DFT results

crystal	space group	theory	volume per atom [Å3/atom]	expt.
Sr4ScIn5	P4/mmm	r2SCAN	31	-
La2Ce2C2Br5	C2/m	r2SCAN+rVV10	27	-
Fe3Ir5	Cmmm	r2SCAN	14	-
UPtGa5	P4/mmm	r2SCAN	18	-
CeCuSn	P6_3/mmc	r2SCAN	24	volume 23.84 Å³/atom (diffraction)
La2MgZrO6	R-3	r2SCAN	13	-
Al2GeO5	Cmcm	r2SCAN	10	-
YPu4O10	I4/m	r2SCAN+U	13	-